Q: What does PET-OMat-S (machine-learned potential) give for WC-type niobium nitride ((10-10) in-plane biaxial strain of +2.4%)?
A: The cell volume per atom is 11.5 Å³ per atom.
When unstrained NbN (P-6m2) is measured, the volume is 10.44 Å³/atom (diffraction).

Q: What does r²SCAN+rVV10 give for 2H-tungsten ditelluride (P63/mmc, no. 194)?
A: The cell volume per atom is 25.8 Å³ per atom.

Task: estimate the rev-vdW-DF2 result for VCrSe2Te2 (P-6m2, no. 187) ((0001) in-plane biaxial strain of +1.5%).
Answer: net spin moment 0.48 Bohr magnetons per atom

Task: estimate the WC result for Ga2PAs (P3m1, no. 156).
Answer: cell volume per atom 21.8 Å³ per atom

Task: estimate the DFT-r2SCAN result for Al3Cu3Ag2 (C2/m, no. 12) (at 2 gigapascals).
Answer: density of states within about 0.2 eV of the Fermi energy 0.214 states/eV per atom

Task: estimate the rVV10 result for MoWS2Te2 (P-6m2, no. 187) ((0001)-plane biaxial strain: +1.6%, cell clamped out of plane).
Answer: lowest Γ-point phonon frequency excluding acoustic modes (imaginary reported as negative) 24.76 cm⁻¹

Task: estimate the GFN1-xTB (tight binding) result for MoW2TaSe8 (Pmm2, no. 25) ((010) in-plane biaxial strain of +2%).
Answer: cell volume per atom 19.4 Å³ per atom

Task: estimate the DFT-PBEsol result for B20 NiSi (P213).
Answer: length of lattice vector a 4.469 Å, ρ_calc 6.457 g cm⁻³, average nearest-neighbour interatomic distance 2.342 Å and shortest interatomic distance involving Ni 2.342 Å
When NiSi (Pnma) is measured, the density is 5.93 g/cm³.

Q: What does PET-OMat-S (machine-learned potential) give for CrWO6 (P4/mmm, no. 123)?
A: The modulus of rigidity (Hill average) is 98.56 GPa, the Hill Young's modulus EH is 239.9 GPa, the second-order elastic constant C11 is 441.5 GPa, the second-order elastic constant C12 is 15.33 GPa, the second-order elastic constant C13 is 0.77 GPa and the second-order elastic constant C33 is 361.6 GPa.

Q: What does vdW-DF-cx give for Hf2ZrS6 (R-3) (+2% biaxial strain in the (0001) plane)?
A: The strain energy Es is 8.967 meV/atom and the mean in-plane stress σ∥ (positive = tensile) is 3.221 GPa.

Task: estimate the MACE-MPA-0 (machine-learned potential) result for a sheet of PtS2 (remark: without LO-TO splitting).
Answer: highest optical phonon frequency at Γ 323 cm⁻¹

Task: estimate the PET-OMat-S (machine-learned potential) result for a sheet of SnSe (-2% biaxial strain in its plane).
Answer: strain energy Es 6.932 meV/atom and mean in-plane stress (σxx + σyy)/2 (negative in compression) -1.243 N/m

Q: What does PBE+D3 give for In2GeSiO7 (Cm, no. 8) ((001)-plane biaxial strain: +3.6%, cell clamped out of plane) (remark: doubtful)?
A: The harmonic mean of the directional hole effective masses is 1.640 m₀.

Q: What does SevenNet-0 (machine-learned potential) give for Sn3Zr3N8 (R-3m, no. 166) (remark: without LO-TO splitting)?
A: The highest optical phonon frequency at Γ is 729 cm⁻¹.

Q: What does LAK give for W3C (Pnma) (-2.4% biaxial strain in the (010) plane, other dimensions held)?
A: The density of states within about 0.4 eV of the Fermi energy is 0.352 states/eV per atom.

Q: What does Buckingham (force field) give for columbite titanium dioxide?
A: The cell volume per atom is 10.0 Å³ per atom.
Experiment gives TiO2 (P42/mnm) a volume of 10.39 Å³/atom (diffraction).

Task: estimate the GFN1-xTB (tight binding) result for Mo3WS8 (Imm2, no. 44) ((010) in-plane biaxial strain of -1%) (remark: doubtful: it relaxed to a cell whose proportions differ from the given one's by over 8%).
Answer: average electron effective mass 0.88 m₀

Q: What does DFT-PBEsol give for Ti2ZrN3 (I4/mmm, no. 139)?
A: The density of states within about 0.2 eV of the Fermi energy is 0.381 states/eV per atom, the modulus of rigidity (Hill average) is 175.1 GPa, the Hill Young's modulus EH is 433.6 GPa, the second-order elastic constant C11 is 512.8 GPa, the second-order elastic constant C12 is 211.6 GPa and the second-order elastic constant C13 is 116.5 GPa.

Q: What does rev-vdW-DF2 give for SnGeSe2 (Pmn21, no. 31)?
A: The maximum distance from Ge to its first-shell neighbors is 2.638 Å.

Task: estimate the PET-OMat-S (machine-learned potential) result for cubic scandium nitride ((001) in-plane biaxial strain of +3%).
Answer: lowest Γ-point phonon frequency excluding acoustic modes (imaginary reported as negative) 163.5 cm⁻¹

Q: What does DFT-PBEsol give for InScGaN3 (Imm2, no. 44)?
A: The lowest Γ-point phonon frequency excluding acoustic modes (imaginary reported as negative) is -96.88 cm⁻¹, the one-third of the trace of the high-frequency dielectric tensor is 9.468 and the long-wavelength refractive index n∞ averaged over polarisation directions is 3.077.

Q: What does MACE-MPA-0 (machine-learned potential) give for Ni2BaPAs (P4mm, no. 99)?
A: The modulus of rigidity (Hill average) is 41.09 GPa, the Hill Young's modulus EH is 105.6 GPa, the second-order elastic constant C11 is 154.3 GPa, the second-order elastic constant C12 is 24.15 GPa, the second-order elastic constant C13 is 62.38 GPa and the second-order elastic constant C33 is 132.0 GPa.

Task: estimate the PBE+D3(BJ) result for Al3GaAs3Sb (Ima2, no. 46).
Answer: harmonic mean of the directional hole effective masses 0.190 m₀

Task: estimate the DFT-PBE result for Sc2AlN3 (P-3m1) (+0.8% uniaxial strain along [0001]).
Answer: strain energy Es 0.792 meV/atom and uniaxial normal stress (compression negative) 3.507 GPa